{"formula": "PdAuF5", "sg": "Cm", "xc": "r²SCAN", "atomic volume [Å³/atom]": 16.0}
{"formula": "MoSBr", "sg": "F-43m", "xc": "r²SCAN", "atomic volume [Å³/atom]": 21.0}
{"formula": "Sr4MnO6", "sg": "I4/mmm", "xc": "r²SCAN", "formation energy per atom [eV atom⁻¹]": -2.84}
{"formula": "LaRu4B4", "sg": "P42/n", "xc": "r²SCAN", "theoretical E_g [eV]": 0.00}
{"formula": "ScIrAl", "sg": "P-62m", "xc": "r²SCAN", "density [g cm⁻³]": 8.56, "energy relative to competing phases [meV atom⁻¹]": 58, "cohesive energy [eV atom⁻¹]": 5.92, "electronic density of states at the Fermi level N(E_F) [per eV per atom]": 0.65}
{"formula": "Co3Cr2F15", "sg": "C2/c", "xc": "r²SCAN+U", "density [g cm⁻³]": 3.97, "energy relative to competing phases [meV atom⁻¹]": 0}
{"formula": "BaCaSiO4", "sg": "P3m1", "xc": "PBE", "density [g cm⁻³]": 4.27, "energy relative to competing phases [meV atom⁻¹]": 47, "cohesive energy [eV atom⁻¹]": 5.95}
{"formula": "RbPaS3", "sg": "Pm-3m", "xc": "HSE06", "atomic volume [Å³/atom]": 28.7}
{"formula": "PrZn3P3", "sg": "P6_3/mmc", "xc": "PBE", "atomic volume [Å³/atom]": 20.5, "experiment": "volume = 20.11 Å³/atom (diffraction)"}
{"formula": "FeCl2", "sg": "I-42d", "xc": "r²SCAN+U", "max. atomic moment [μB]": 3.50, "μ_0M_s [T]": 0.00, "ferromagnetic stabilization energy relative to the lowest competing magnetic order [meV per magnetic atom]": -25.9, "experiment": "FeCl2 (hexagonal, R-3m): ordered moment = 4.4 μB (for Fe, neutron diffraction); FeCl2 (phase not stated): saturation magnetisation = 0.758 T (single crystal, along c, 1.3 K, field-induced saturation of a metamagnet)"}
{"formula": "W3Mo2Se6Cl6", "sg": "P31m", "xc": "r²SCAN+rVV10", "magnetic moment per atom [Bohr magnetons per atom]": 0.35}
{"formula": "KBiClF6", "sg": "Cm", "xc": "r²SCAN", "formation energy per atom [eV atom⁻¹]": -2.12}
{"formula": "CsRbFe2Te4", "sg": "Cm", "xc": "r²SCAN linear response", "spin-wave bandwidth (linear response) [meV]": 194, "magnon velocity from linear response [km s⁻¹]": 87.4}
{"formula": "Cs2CdICl3", "sg": "P2_1/m", "xc": "HSE06", "theoretical minimum direct band gap [eV]": 4.72}
{"formula": "EuBi(BO3)2", "sg": "R-3", "xc": "r²SCAN", "remark": "the magnetic order is undecided", "magnetic moment per atom [Bohr magnetons per atom]": 0.60}
{"formula": "KAuTl4Se2", "sg": "I4/mcm", "xc": "r²SCAN+rVV10", "formation energy per atom [eV atom⁻¹]": -0.44}
{"formula": "AgBa2GaO4", "sg": "P4/mmm", "xc": "r²SCAN+rVV10", "formation energy per atom [eV atom⁻¹]": -2.20}
{"formula": "NaMn2O4", "sg": "Pmmn", "xc": "r²SCAN+U", "max. atomic moment [μB]": 3.31, "μ_0M_s [T]": 0.00, "ferromagnetic stabilization energy relative to the lowest competing magnetic order [meV per magnetic atom]": -18}
{"formula": "ScIr2Sn2", "sg": "P-3m1", "xc": "r²SCAN", "formation energy per atom [eV atom⁻¹]": -0.61}
{"formula": "La2NiZrO6", "sg": "P2_1/c", "xc": "PBE", "theoretical E_g [eV]": 1.72}
{"formula": "Mo3S2Cl6", "sg": "P3m1", "xc": "PBEsol", "density [g cm⁻³]": 3.67}
{"formula": "high-temperature V3O5", "sg": "C2/c", "xc": "r²SCAN+U", "magnetic moment per atom [Bohr magnetons per atom]": 0.00}
{"formula": "MnPd3", "sg": "P6_3/mmc", "xc": "r²SCAN", "atomic volume [Å³/atom]": 14.9, "experiment": "MnPd3 (I4/mmm): volume = 14.83 Å³/atom (diffraction)"}
{"formula": "K2PdC2", "sg": "P63/mmc", "xc": "r²SCAN", "elastic shear modulus [GPa]": 14, "Young's modulus (Y) [GPa]": 37}